Computed values

When HfZr₆In (space group Amm2, No. 38) is calculated with DFT-r2SCAN, the unit-cell parameter a is 8.914 Å, the lattice constant b is 6.416 Å, the unit cell dimension c is 19.20 Å, the density ρ is 7.629 g/cm³, the mean nearest-neighbour distance is 3.143 Å and the minimum first-shell coordination distance d_min of Zr is 3.120 Å.
When Nb2ZrSeTe5 (space group P3m1) (+2.4% biaxial strain in the (0001) plane) is calculated with HSE06+D3(BJ), the density of states within about 0.2 eV of the Fermi energy is 0.464 states/eV per atom.
When MgMnSe₂ (space group P4̄m2, No. 115) is calculated with mTASK, the hole effective mass (harmonic mean over directions) is 0.502 m₀ and the maximum local spin moment is 4.636 μ_B.
When TaWCo₃Al₃ (space group Pmm2, No. 25) is calculated with DFT-r2SCAN (remark: doubtful), the enthalpy of formation is -0.14 eV/atom.
When PdCo₂Pt₅Ni₂ (space group P2/m, No. 10) is calculated with r2SCAN+rVV10, the density of states within about 0.2 eV of the Fermi energy is 0.833 states/eV per atom, the spin polarization near EF is -51.49 % and the maximum local spin moment is 2.205 μ_B.
When MgPb₄SSe₄ (space group I4/m, No. 87) (biaxially strained by +0.5% in the (001) plane) is calculated with PET-OMAD-S (machine-learned potential), the volume is 26.6 Å³ per atom.
We ran PBEsol+DMFT on Mn2SnPb3 (space group Fmm2) (+2.4% biaxial strain in the (001) plane, other dimensions held) and found that its largest local d moment surviving at long times in the paramagnet is 3.347 μ_B and its maximum short-time (τ = 0) d-shell moment is 3.527 μ_B.
We ran DFT-PBEsol on Pb₃Sn₂S₃Te₂ (space group R3m, No. 160) and found that its enthalpy of formation is -0.43 eV/atom.
We ran N12 on MgV₂O₄ (space group I4₁/amd, No. 141) (P = 10 GPa) and found that its maximum local spin moment is 1.478 μ_B. In the lab, MgV2O4 (I41/amd) at ambient pressure shows an ordered moment of 0.7 μB (for V, neutron diffraction).
We ran DFT-HSE06 on MnAl6 (space group Cmcm) (-0.75% uniaxial strain along [001]) and found that its calculated band gap is 0.00 eV. As measured, unstrained MnAl6 (Cmcm) has a band gap of 0 eV (metallic, no gap).
When PdNiCuSn (space group Pmmm, No. 47) (strained +2.4% in shear between [001] and [010]) is calculated with r2SCAN-L, the density of states within about 0.2 eV of the Fermi energy is 0.447 states/eV per atom, the mean Fermi speed is 5.778 10⁵ m/s, the E(ε) − E(0) is 1.340 meV/atom and the shearing stress (τ) is 1.265 GPa.
We ran DFT-PBEsol on Cd₆S₄SeTe (space group Cm, No. 8) (remark: doubtful: the gap is so narrow that the bands may be inverted) and found that its conduction-band effective mass is 0.08 m₀.